Calculated properties

Pb3HfTi2O9 (Cm) | MACE-MPA-0+D3(BJ) (machine-learned potential) | compression modulus 99 GPa
rock-salt PbSe | rev-vdW-DF2 | compression modulus 50 GPa; vs measured: bulk modulus 48.5 GPa
SnSe₂ (I4̄2d), in the unit cell of GeSe₂ | GGA-PBE | compression modulus 21 GPa
SnSi₇ (P4̄3m) | GFN1-xTB (tight binding) | compression modulus 85 GPa
NbP (P6̄m2), in the unit cell of WP | PET-OMAD-S (machine-learned potential) | compression modulus 262 GPa; vs measured: unstrained NbP (I41md): bulk modulus 207 GPa (synchrotron XRD in a diamond anvil cell)
FeSi-type RuSi (P213) | GGA-PBEsol | compression modulus 228 GPa
Sc2Ge2Se5 (P-3m1) | rVV10 | compression modulus 42 GPa
In₂Ga₃AlN₆ (P3m1) | PET-OMat-S (machine-learned potential) | compression modulus 190 GPa
BAlAsSb (R3m) | PET-OMat-S (machine-learned potential) | compression modulus 76 GPa
HfZrS₄ (I4̄m2) | PET-OMat-S (machine-learned potential) | compression modulus 54 GPa
Ga₃InSb₄ (P3m1) | r²SCAN | compression modulus 48 GPa
ScIn₃N₄ (Pm3̄m) | GGA-PBE | compression modulus 167 GPa
WTaCo₆ (P6̄m2) | MACE-MPA-0 (machine-learned potential) | compression modulus 244 GPa
zinc-blende CdSe (F-43m) | r²SCAN | compression modulus 52 GPa; vs measured: CdSe (P63mc): bulk modulus 53 GPa
Sn₃Ge₃Si₂ (P3m1) | PET-OMAD-S (machine-learned potential) | compression modulus 56 GPa
NaNbSe₂ (P6₃/mmc) | GGA-PBE | compression modulus 62 GPa
Sc₂AlN₃ (C2/m) | PET-OMAD-S (machine-learned potential) | compression modulus 214 GPa
Mg2GaAl3O8 (Cm) | MACE-MPA-0 (machine-learned potential) | compression modulus 171 GPa
rock-salt ZnO (Fm-3m) | optB88-vdW | compression modulus 169 GPa; vs measured: bulk modulus 202.5 GPa (powder, 300 K, high-pressure X-ray diffraction)
PdAuIn₈ (C222) | PET-OMat-S (machine-learned potential) | compression modulus 45 GPa
cubic ZrO2 (Fm-3m) | GGA-PBEsol (remark: doubtful) | compression modulus 255 GPa; vs measured: ZrO2 (cubic, Fm-3m): bulk modulus 239 GPa (film, nanostructure, nanocrystalline, 5-10 nm grains, stabilizer-free, derived from indentation, nanoindentation)
Ba₃LaAs₂ (Immm) | GGA-PBEsol | compression modulus 34 GPa
face-centered cubic Al | r²SCAN | compression modulus 93 GPa; vs measured: bulk modulus 75 GPa (adiabatic)
Ga₄Sb₃P (P4̄3m), in the unit cell of In₄Sb₃P | GGA-PBEsol | compression modulus 18 GPa
zinc-blende CdTe, in the unit cell of HgTe | PET-OMat-S (machine-learned potential) | compression modulus 31 GPa; vs measured: unstrained CdTe (F-43m): bulk modulus 43.7 GPa
Co₂PtNi (Cmmm) | MACE-MPA-0 (machine-learned potential) | compression modulus 221 GPa
AuSbTeSe (R3m) | PET-OMAD-S (machine-learned potential) | compression modulus 77 GPa
cubic SrCl₂ | GGA-PBEsol | compression modulus 38 GPa; vs measured: bulk modulus 36 GPa (fluorite, 298 K, isothermal, from single-crystal constants, Brillouin scattering elastic constants)
Na2CuGe2O6 (P21/c) | SevenNet-0 (machine-learned potential) | compression modulus 36 GPa
MgZn₅O₆ (Cm) | rigid-ion Morse (force field) | compression modulus 145 GPa
Ba₃Fe₂O₅Se (P4/mmm) | MACE-MPA-0 (machine-learned potential) | compression modulus 83 GPa
CuZnO₂ (P3m1) | revPBE | compression modulus 124 GPa